Computed values

At the rVV10 level, ZrTiSe4 (#10) (+3% isotropic strain within the (100) plane) (remark: without LO-TO splitting) shows a highest-frequency Γ mode without LO–TO splitting of 248 cm⁻¹.
When unstrained ZnS (8H, P63mc) is measured, a = 3.82, c = 24.96 Å. When unstrained ZnS (phase not stated) is measured, the density is 4.09 g/cm³ (Irtran 2). At the r2SCAN level, 8H-ZnS (P63mc) (-0.8% biaxial strain in the (11-20) plane) shows a cell parameter a of 3.793 Å, a unit-cell parameter c of 24.71 Å, a density ρ of 4.173 g/cm3, a mean nearest-neighbour (NN) spacing of 2.324 Å, a distance from zinc to the closest atom in its first coordination shell of 2.323 Å and a maximum first-shell Zn–neighbour separation r_max of 2.330 Å.
At the LAK level, CsSnO6I (P312) shows a volume of 18.4 Å3/atom.
According to CAM-B3LYP, SrAl2P2 (#166) has a calculated minimum direct energy gap of 4.520 eV.
Experiment gives MgAgSb (I-4c2) a transverse speed of sound of 1.715 km/s. Experiment gives MgAgSb (phase not stated) a longitudinal speed of sound of 3708 m/s (polycrystal). According to PET-OMAD-S (machine-learned potential), γ-MgAgSb has a longitudinal sound velocity vl (polycrystalline) of 3.628 km s⁻¹, a shear sound speed (polycrystalline) of 1.558 km s⁻¹ and a Debye characteristic temperature from elastic data of 185.5 K.
At the r2SCAN+rVV10 level, Ga4SiGe3Te4 (#8) shows an average bond length from Ge to its 4 closest atoms of 2.452 Å and an average bond length from Si to its 4 closest atoms of 2.422 Å.
According to HSE06+D3(BJ), Pt3S4O2 (R3) has a calculated energy gap of 1.68 eV.
According to BEEF-vdW, TiSnTaSe6 (#156) (+1% isotropic strain within the (10-10) plane) has a volume of 26.3 Å3/atom.
At the r2SCAN+rVV10 level, SnSe (#156) (in the SnS lattice) shows a density of states within about 0.2 eV of the Fermi energy of 0.099 states/eV per atom.
At the PBEsol level, Al3BP3As (Pmm2) (remark: doubtful) shows a total (electronic + ionic) dielectric constant of 11.6.
According to HSE06, MgCd4Hg3Se8 (#156) has a calculated minimum direct energy gap of 0.758 eV.
At the RS-DDH level, Mg2LiInSe4 (#8) shows a calculated minimum direct energy gap of 2.723 eV.
According to M06-SX, KSnSb (#156) (in the RbSnSb lattice) has a calculated minimum direct energy gap of 0.642 eV.
At the PBEsol level, Ta5Ag (#10) shows a volume of 17.5 Å3/atom.
At the PBEsol level, In2PSb (C2/m) shows a frequency of the lowest Γ-point optical mode (negative values denote imaginary frequencies) of 76.51 cm⁻¹.
According to r2SCAN+rVV10, ScHfRuCo (F-43m) has a formation energy from the elements of -0.55 eV/atom.